Computed values

Task: estimate the r2SCAN meta-GGA result for Mg4ZnSe2Te3 [R3m, no. 160] (remark: without LO-TO splitting).
Answer: maximum zone-center phonon frequency (no LO-TO splitting) 319 1/cm

Q: What does r2SCAN meta-GGA give for delafossite PdCoO2 (under 7.5 GPa)?
A: The volume strain ε_V is -3.092 %.

Q: What does DFT (PBEsol) give for Mn4GaAl [Cmmm, no. 65]?
A: The N(E) within ~0.2 eV of E_F is 0.945 states/eV per atom.

Q: What does HSE06 hybrid DFT give for wurtzite BeTe [P6_3mc, no. 186] (under 4 GPa)?
A: The calculated band-gap energy is 2.71 eV.
Experiment gives BeTe (zincblende, F-43m) at ambient pressure a band gap of 2.7 eV.

Task: estimate the vdW-DF2 result for Mg3Cd3Se5Te [P3m1, no. 156].
Answer: elastic modulus C44 11.66 GPa, Poisson's ratio (Hill) 0.336, v_L (polycrystal) 3.704 km s⁻¹, v_t (polycrystal) 1.843 km s⁻¹ and Debye characteristic temperature from elastic data 195.8 K

Task: estimate the TM result for InBSb2 [P-4m2, no. 115] (-2% axial strain in the [100] direction).
Answer: V/N 24.9 Å³ per atom

Task: estimate the DFT-LDA result for CsCl-type VRu (under biaxial strain of +3% in the (110) plane, other dimensions fixed).
Answer: calculated band-gap energy 0.00 eV
As measured, unstrained VRu (CsCl type, Pm-3m) has a band gap of 0 eV (a metal, no gap).

Task: estimate the PET-OMAD-S (machine-learned potential) result for inverse perovskite Sc3AlN.
Answer: modulus of rigidity (Hill average) 83.62 GPa, VRH-averaged elastic modulus E 199.4 GPa, elastic modulus C11 218.2 GPa, elastic modulus C12 52.95 GPa, elastic modulus C44 84.29 GPa and Poisson's ratio (Hill) 0.192
Measurements on Sc3AlN (Pm-3m) find a Young's modulus of 249 GPa (cubic).